First-principles data

PBEsol predicts that Pb5S2Se3 (I4/mmm) has an a-axis lattice constant of 4.263 Å, a c of 30.10 Å, a mass per unit volume of 8.118 g/cm^3 and a mean nearest-neighbour (NN) spacing of 2.967 Å.

r²SCAN gives Cs2PdF6 (P-3m1) (at 20 GPa) an a-axis lattice constant of 5.696 Å, a c of 4.357 Å, a mass per unit volume of 6.595 g/cm^3, a mean nearest-neighbour (NN) spacing of 2.074 Å, a shortest F–neighbor distance in the first coordination shell of 1.891 Å and a maximum first-shell bond length around fluorine of 1.891 Å.

r²SCAN predicts that Mg5SSe4 (Immm) (+2.4% [010] uniaxial strain) has an a-axis lattice constant of 3.804 Å, a b of 5.544 Å, a c of 19.04 Å, a mass per unit volume of 3.884 g/cm^3, a mean nearest-neighbour (NN) spacing of 2.669 Å and a shortest Se–neighbor distance in the first coordination shell of 2.680 Å.

HSE06 predicts that CaLaPS (R3m) has an a-axis lattice constant of 4.203 Å, a c of 20.27 Å, a mass per unit volume of 3.887 g/cm^3, a mean nearest-neighbour (NN) spacing of 2.929 Å and an average distance between P and its 6 nearest neighbours of 2.924 Å.

r²SCAN gives cubic trivanadium silicide (-0.8% [111] uniaxial strain) an a-axis lattice constant of 4.675 Å, a mass per unit volume of 5.880 g/cm^3, a mean nearest-neighbour (NN) spacing of 2.406 Å, a shortest Si–neighbor distance in the first coordination shell of 2.612 Å, a maximum first-shell bond length around silicon of 2.615 Å and an average transverse strain of 0.303 %. In experiments on unstrained V3Si (cubic, Pm-3n), a = 4.725 Å and the density is 5.74 g/cm³ (theoretical density).

PBEsol gives tetragonal yttrium disilicide an a-axis lattice constant of 3.916 Å, a c of 14.64 Å, a mass per unit volume of 4.292 g/cm^3 and a mean nearest-neighbour (NN) spacing of 2.562 Å. In the lab, it shows a = 4.04, c = 13.42 Å (alpha-ThSi2 type) and a density of 4.39 g/cm³ (tetragonal, theoretical density).

r2SCAN+D3(BJ) gives ZrSnS4 (Cm) an a-axis lattice constant of 6.348 Å, a b of 3.666 Å, a c of 11.86 Å, a mass per unit volume of 4.067 g/cm^3, a mean nearest-neighbour (NN) spacing of 2.566 Å and an average distance between Zr and its 6 nearest neighbours of 2.562 Å.

r²SCAN predicts that Au3Cu5 (Cmmm) (+2.4% biaxial strain in the (001) plane) has an a-axis lattice constant of 7.654 Å, a b of 7.907 Å, a c of 3.694 Å, a mass per unit volume of 13.50 g/cm^3, a mean nearest-neighbour (NN) spacing of 2.643 Å and a shortest Cu–neighbor distance in the first coordination shell of 2.620 Å.

r²SCAN predicts that Zr2TaNbGe2 (Immm) has an a-axis lattice constant of 3.838 Å, a b of 3.898 Å, a c of 14.95 Å, a mass per unit volume of 8.935 g/cm^3, a mean nearest-neighbour (NN) spacing of 2.773 Å and an average distance between Zr and its 5 nearest neighbours of 2.811 Å.

r²SCAN predicts that WZ indium(III) phosphide ((11-20) biaxial strain, ε = -1.6%) has an a-axis lattice constant of 4.131 Å, a c of 6.734 Å, a mass per unit volume of 4.797 g/cm^3, a mean nearest-neighbour (NN) spacing of 2.534 Å, a shortest P–neighbor distance in the first coordination shell of 2.534 Å and a maximum first-shell bond length around phosphorus of 2.545 Å. In the lab, InP (P63mc) shows a = 4.142, c = 6.801 Å (nanostructure, X-ray diffraction). In the lab, unstrained InP (cubic, F-43m) shows a density of 4.81 g/cm³ (300 K).

r²SCAN gives V8Au (I4/mmm) an a-axis lattice constant of 8.923 Å, a c of 3.086 Å, a mass per unit volume of 8.170 g/cm^3, a mean nearest-neighbour (NN) spacing of 2.538 Å, a shortest V–neighbor distance in the first coordination shell of 2.452 Å and a maximum first-shell bond length around vanadium of 3.114 Å.

PBEsol gives zinc telluride (P3m1) an a-axis lattice constant of 4.289 Å, a c of 35.04 Å, a mass per unit volume of 5.741 g/cm^3 and a mean nearest-neighbour (NN) spacing of 2.625 Å. In experiments on ZnTe (zincblende, F-43m), the density is 5.72 g/cm³ (300 K).

r²SCAN gives TaRuAs (F-43m) an a-axis lattice constant of 5.940 Å, a mass per unit volume of 11.31 g/cm^3, a mean nearest-neighbour (NN) spacing of 2.572 Å, a shortest Ta–neighbor distance in the first coordination shell of 2.572 Å and a maximum first-shell bond length around tantalum of 2.572 Å.

r²SCAN gives RuCo2GeSi2 (P4mm) an a-axis lattice constant of 2.865 Å, a c of 8.561 Å, a mass per unit volume of 8.215 g/cm^3 and a mean nearest-neighbour (NN) spacing of 2.447 Å.

r²SCAN gives half-Heusler NbRuSb (F-43m) an a-axis lattice constant of 6.162 Å, a mass per unit volume of 8.962 g/cm^3, a mean nearest-neighbour (NN) spacing of 2.668 Å, a shortest Ru–neighbor distance in the first coordination shell of 2.668 Å and a maximum first-shell bond length around ruthenium of 2.668 Å. In experiments on NbRuSb (F-43m), a = 6.137 Å (experimental value quoted from Evers et al.).

HSE06 predicts that perovskite lanthanum lutetium oxide has an a-axis lattice constant of 6.010 Å, a b of 8.399 Å, a c of 5.813 Å, a mass per unit volume of 8.191 g/cm^3, a mean nearest-neighbour (NN) spacing of 2.242 Å and an average distance between Lu and its 6 nearest neighbours of 2.220 Å.